First-principles data

orthorhombic Eu4SSe2Te [Cmmm] was studied in TASK, where its N(E) within ~0.2 eV of E_F equals 1.184 states/eV per atom, its electron spin polarization in an energy window around E_F equals 100 % and its largest single-site spin moment (m_max) equals 6.572 μ_B.
Within r2SCAN+rVV10, D03 Fe3Ge is found to have a N(E) within ~0.2 eV of E_F of 0.761 states/eV per atom, a mean Fermi velocity ⟨v_F⟩ of 3.712 10⁵ m/s, an electron spin polarization in an energy window around E_F of -49.98 % and a largest single-site spin moment (m_max) of 2.698 μ_B. As measured, Fe3Ge (Pm-3m) has an ordered moment of 2.2 μB (for Fe, magnetization and Mossbauer spectroscopy).
monoclinic V5Ni [P2/m] ((001)-plane biaxial strain: +1.5%) was studied in LDA, where its N(E) within ~0.2 eV of E_F equals 1.180 states/eV per atom, its E_strained − E_unstrained equals 4.726 meV/atom and its avg. in-plane stress (+ = tension) equals 4.034 GPa.
cubic Nb2MoIr [Fm-3m] was studied in r2SCAN, where its N(E) within ~0.2 eV of E_F equals 0.786 states/eV per atom, its mean Fermi velocity ⟨v_F⟩ equals 4.169 10⁵ m/s, its free-carrier plasma energy averaged over all directions equals 5.249 eV and its directionally averaged resistivity–mean free path product equals 8.765 10⁻¹⁶ Ω m².
trigonal Au2SnSTe2 [P3m1] (constrained to the In2SnSTe2 lattice) was studied in WC (remark: doubtful: a control may not isolate what it is meant to, or may not be quite as described), where its N(E) within ~0.2 eV of E_F equals 0.548 states/eV per atom.
hexagonal Sc2SbBi [P63/mmc] (+1.5% (0001) biaxial strain, out-of-plane dimension fixed) was studied in r2SCAN, where its N(E) within ~0.2 eV of E_F equals 0.184 states/eV per atom, its E_strained − E_unstrained equals 5.300 meV/atom and its avg. in-plane stress (+ = tension) equals 2.079 GPa.
Within PBEsol, Hf2Zr2CN3 [P4/mmm] (on the lattice of Hf2Nb2CN3) is found to have a N(E) within ~0.2 eV of E_F of 0.258 states/eV per atom.
monoclinic SnTi2S2Se4 [C2] was studied in r2SCAN+D3(BJ), where its N(E) within ~0.2 eV of E_F equals 0.138 states/eV per atom.
tetragonal Hf2NbBi [P4/mmm] (constrained to the Hf2NbSb lattice) was studied in rVV10, where its N(E) within ~0.2 eV of E_F equals 0.648 states/eV per atom and its mean Fermi velocity ⟨v_F⟩ equals 4.406 10⁵ m/s.
Within optB86b-vdW, tetragonal Ga2SbS4 [I4/m] ((001)-plane biaxial strain: +1.6%) (remark: doubtful: a missing or small moment may come from starting with too little spin, or none) is found to have a N(E) within ~0.2 eV of E_F of 0.675 states/eV per atom.
Within WC, tetragonal Zr4TiZn [P4/mmm] is found to have a N(E) within ~0.2 eV of E_F of 1.307 states/eV per atom.
Within r2SCAN, Hf3N2 [R3m] is found to have a N(E) within ~0.2 eV of E_F of 0.530 states/eV per atom, a free-carrier plasma energy averaged over all directions of 3.241 eV, an unscreened plasma energy in the basal plane of 2.950 eV, a ħω_p,c of 3.756 eV, a directionally averaged resistivity–mean free path product of 17.65 10⁻¹⁶ Ω m² and a resistivity–mean free path product in the basal plane of 22.29 10⁻¹⁶ Ω m².